When NbWMo2Se8 in Pmm2 is calculated with GFN1-xTB (tight binding), the volume per atom is 19 Å³/atom.
When β-lithium aluminide in Fd$\bar{3}$m (-1.5% (001) biaxial strain) is calculated with revPBE, the volume per atom is 16 Å³/atom.
We ran DFT (PBEsol) on TaNb$_2$VO$_{10}$ in Pm and found that its volume per atom is 13 Å³/atom.
We ran PET-OMat-S (machine-learned potential) on HgCd$_2$Te$_3$ in P3m1 and found that its volume per atom is 37 Å³/atom.
Experimentally, unstrained Ni3Sb (Pmmn) has a volume of 13.02 Å³/atom (diffraction). When Ni3Sb in P63/mmc (+1% biaxial strain in the (0001) plane) is calculated with DFT (PBEsol), the volume per atom is 13 Å³/atom.
When hexagonal antiperovskite SbBa$_3$N in P6$_3$/mmc is calculated with DFT (PBEsol), the volume per atom is 32 Å³/atom.
Experiment gives IrMn (P4/mmm) a volume of 13.53 Å³/atom (diffraction). When IrMn in P4/mmm is calculated with DFT-LDA, the volume per atom is 12 Å³/atom.
We ran DFT (PBE) on InGa3N2As2 in Pm and found that its volume per atom is 18 Å³/atom.
We ran DFT (PBEsol) on NaGe5 in P-421m and found that its volume per atom is 20 Å³/atom.
We ran MACE-MPA-0 (machine-learned potential) on ZrTa2C3 in P-3m1 and found that its volume per atom is 12 Å³/atom.
We ran DFT (PBE) on LaYTi2O6 in R32 (at 8 GPa) and found that its volume per atom is 12 Å³/atom.
When Mg$_2$ZrTiO$_6$ in I4/m is calculated with MACE-MPA-0 (machine-learned potential), the volume per atom is 12 Å³/atom.
We ran MACE-MPA-0 (machine-learned potential) on ordered Ga$_{0.5}$Sc$_{0.5}$N in P3m1 and found that its volume per atom is 11 Å³/atom.
When InN (P63mc) is measured, the volume is 15.39 Å³/atom (diffraction). We ran DFT (r2SCAN) on indium nitride and found that its volume per atom is 16 Å³/atom.
Experiment gives Ti (P63/mmc) a volume of 17.66 Å³/atom (diffraction). When α-titanium in P6$_3$/mmc is calculated with DFT (PBEsol), the volume per atom is 17 Å³/atom.
When ordered CdSe$_{0.75}$S$_{0.25}$ in P$\bar{4}$3m (-0.5% (001) biaxial strain) is calculated with Stillinger-Weber (force field), the volume per atom is 27 Å³/atom.